orthorhombic Cu1 La3 O2 S3 (Pnma, #62) was studied in BEEF-vdW, where its calculated band gap equals 1.14 eV.
Within PBE, orthorhombic Gd1 Pd1 (Cmcm, #63) is found to have an energy of formation of -0.87 eV/atom. As measured, Gd1 Pd1 (Cmcm) has a formation enthalpy of -165.2 kJ/mol, or -0.8561 eV/atom (powder, direct synthesis calorimetry).